DFT results

HSE06 predicts that a substitutional Bi impurity at the S site in sphalerite (zinc sulfide) (1/16 substitution) has a calculated widest gap near the Fermi level of 2.118 eV and a calculated gap between filled and empty levels of 0.000 eV. Experiment gives ZnS (sphalerite, F-43m) a band gap of 3.8 eV (p-type).
HSE06 predicts that Au substituting for Ga in wurtzite GaN (P63mc) (12.5% Au) has a calculated widest gap near the Fermi level of 1.231 eV and a calculated gap between filled and empty levels of 0.000 eV. Experiment gives undoped GaN (P63mc) a band gap of 3.39 eV (bulk).
B3LYP gives neutral antisite As on the Sb sublattice (site 1 of 3) in InGa₅As₃Sb₃ (No. 25) (24-atom supercell) a calculated widest gap near the Fermi level of 0.499 eV and a calculated gap between filled and empty levels of 0.499 eV.
r²SCAN predicts that Mg2CdZnSe4 (I-42m) has a calculated widest gap near the Fermi level of 2.240 eV and a calculated gap between filled and empty levels of 2.240 eV.
PBE0-1/3 predicts that a substitutional Ir impurity at the Sn site in alpha-tin monosulfide (1/16 substitution) has a calculated widest gap near the Fermi level of 2.136 eV, a calculated gap between filled and empty levels of 2.136 eV, a net spin moment of the cell of 1 μB and a largest spin moment on one atom of 0.600 μB. Experimentally, undoped SnS (Pnma) has a band gap of 1.06 eV (single crystal, 300 K, indirect, XPS and IPES).
r²SCAN+rVV10 gives Sn₃GeSSe₇ (No. 156) a calculated widest gap near the Fermi level of 0.417 eV and a calculated gap between filled and empty levels of 0.417 eV.
r²SCAN predicts that a substitutional Ge impurity at the P site (site 3 of 3) in In₅GaP₃As₃ (No. 25) (1/6 substitution) has a calculated widest gap near the Fermi level of 0.288 eV and a calculated gap between filled and empty levels of 0.000 eV.
WC predicts that Ga₃Al₃P₄As₂ (No. 115) has a calculated widest gap near the Fermi level of 1.308 eV and a calculated gap between filled and empty levels of 1.308 eV.
rVV10 predicts that the neutral Ga self-interstitial in Ga₈Te₄SeS₃ (No. 6) (32-atom supercell) has a calculated widest gap near the Fermi level of 0.411 eV and a calculated gap between filled and empty levels of 0.000 eV.
GW (G₀W₀@r²SCAN) predicts that a substitutional Te impurity at the Si site in chalcopyrite magnesium silicon arsenide (No. 122) (1/8 substitution) has a calculated widest gap near the Fermi level of 0.650 eV and a calculated gap between filled and empty levels of 0.369 eV. As measured, undoped MgSiAs2 (I-42d) has a band gap of 1.83 eV.
sX-LDA gives a substitutional Hf impurity at the Ti site in Ag₄TiTe₄ (No. 121) (1/4 substitution) a calculated widest gap near the Fermi level of 1.781 eV and a calculated gap between filled and empty levels of 1.781 eV.
r²SCAN predicts that the neutral F self-interstitial in Cs₂CoS₂F (No. 164) (24-atom supercell) has a calculated widest gap near the Fermi level of 1.043 eV and a calculated gap between filled and empty levels of 0.000 eV.
CAM-B3LYP+SOC gives a neutral vacant Te site (site 1 of 6) in Cd₂HgTe₃ (No. 8) (36-atom supercell) a calculated widest gap near the Fermi level of 3.477 eV and a calculated gap between filled and empty levels of 3.477 eV.
HSE06 predicts that ordered Mg₀.₅Hg₀.₅Se (No. 31) has a calculated widest gap near the Fermi level of 1.308 eV and a calculated gap between filled and empty levels of 1.308 eV.
HSE06 gives Au substituting for Cd in Cd2SnSe4 (I-42m) (1 in 10) a calculated widest gap near the Fermi level of 0.943 eV, a net spin moment of the cell of 1 μB and a largest spin moment on one atom of 0.229 μB.
r²SCAN+D4 gives neutral antisite Sb on the Bi sublattice in K₂Ca₂SbBi (No. 99) (24-atom supercell) a calculated widest gap near the Fermi level of 1.827 eV and a calculated gap between filled and empty levels of 1.827 eV.
mTASK predicts that a substitutional Se impurity at the Ge site in GeS₂ (germanium disulfide) (No. 137) (1/8 substitution) has a calculated widest gap near the Fermi level of 1.887 eV and a calculated gap between filled and empty levels of 1.887 eV. In the lab, undoped GeS2 (phase not stated) shows a band gap of 3.4 eV.
DD-r²SCANH gives Sn substituting for Si in HfSi2O6 (C2/c) (12.5% Sn) a calculated widest gap near the Fermi level of 8.358 eV and a calculated gap between filled and empty levels of 8.358 eV.
r²SCAN+D3(BJ)-ATM gives a substitutional Y impurity at the In site in InS (indium monosulfide) (No. 58) (1/16 substitution) (remark: doubtful: it relaxed to a cell whose proportions differ from the given one's by over 8%) a calculated widest gap near the Fermi level of 0.978 eV and a calculated gap between filled and empty levels of 0.978 eV. When undoped InS (orthorhombic, Pnnm) is measured, the band gap is 1.9 eV.
HISS gives a neutral vacant Te site (site 3 of 6) in Mg₂HgZn₃Te₆ (No. 156) (36-atom supercell) a calculated widest gap near the Fermi level of 2.415 eV and a calculated gap between filled and empty levels of 2.415 eV.
r²SCAN predicts that a substitutional Na impurity at the Sr site in SrCuSeF (No. 129) (12.5% Na substitution) has a calculated widest gap near the Fermi level of 1.823 eV and a calculated gap between filled and empty levels of 0.000 eV. Experimentally, SrCuSeF (P4/nmm) has a band gap of 2.8 eV (film, UV-vis-NIR optical transmission).
DD-RSH-CAM predicts that Cs₂AuAs (No. 63) has a calculated widest gap near the Fermi level of 1.753 eV and a calculated gap between filled and empty levels of 1.753 eV.
DSH gives Mo substituting for Ge in GeSe2 (I-42d) (1 in 10) a calculated widest gap near the Fermi level of 1.864 eV and a calculated gap between filled and empty levels of 1.864 eV. When undoped GeSe2 (amorphous) is measured, the optical gap is 2.2 eV (optical absorption).
SCAN+rVV10 predicts that Cs2AgNbSe4 (C2/c) has a calculated widest gap near the Fermi level of 2.118 eV and a calculated gap between filled and empty levels of 2.118 eV.
HSE06 predicts that Mg₃MoO₆ (No. 146) has a calculated widest gap near the Fermi level of 3.853 eV and a calculated gap between filled and empty levels of 3.853 eV.
M05 gives a neutral interstitial O atom in MgIn₂Se₄ (magnesium indium selenide) (No. 111) (28-atom supercell) a calculated widest gap near the Fermi level of 3.084 eV and a calculated gap between filled and empty levels of 3.084 eV.
mBJ predicts that a substitutional Cs impurity at the Ba site in 2H-barium nickelate (1/6 substitution) has a calculated widest gap near the Fermi level of 2.628 eV and a calculated gap between filled and empty levels of 0.000 eV.
HSE06 predicts that a substitutional Ti dopant (site 3 of 3) in open-framework silicon (Si24) (No. 63) (1/36 substitution) has a calculated widest gap near the Fermi level of 0.994 eV and a calculated gap between filled and empty levels of 0.994 eV. In experiments on undoped Si (Si24, orthorhombic, Cmcm), the band gap is 1.3 eV (direct, approximate value).
HSE06 gives a substitutional Bi impurity at the Se site (site 2 of 3) in SrPSe₃ (No. 14) (1/24 substitution) a calculated widest gap near the Fermi level of 1.231 eV, a calculated gap between filled and empty levels of 0.903 eV, a net spin moment of the cell of 1 μB and a largest spin moment on one atom of 0.270 μB.
DD-r²SCANH predicts that GeO₂ (germanium dioxide) (No. 82) has a calculated widest gap near the Fermi level of 8.378 eV and a calculated gap between filled and empty levels of 8.378 eV. As measured, GeO2 (rutile, P42/mnm) has a band gap of 4.68 eV (10 K, optical absorption).
DD-r²SCANH gives a substitutional Li impurity at the Si site (site 1 of 2) in SiO₂ (silica) (No. 19) (1/8 substitution) (remark: doubtful) a calculated widest gap near the Fermi level of 4.181 eV. Measurements on undoped SiO2 (quartz, P3121) find a band gap of 9.0 eV (approximate).
r²SCAN+D3(BJ) predicts that a neutral interstitial Li atom in ordered Ga₀.₈₇₅Al₀.₁₂₅P (No. 8) (32-atom supercell) has a calculated widest gap near the Fermi level of 0.850 eV and a calculated gap between filled and empty levels of 0.000 eV.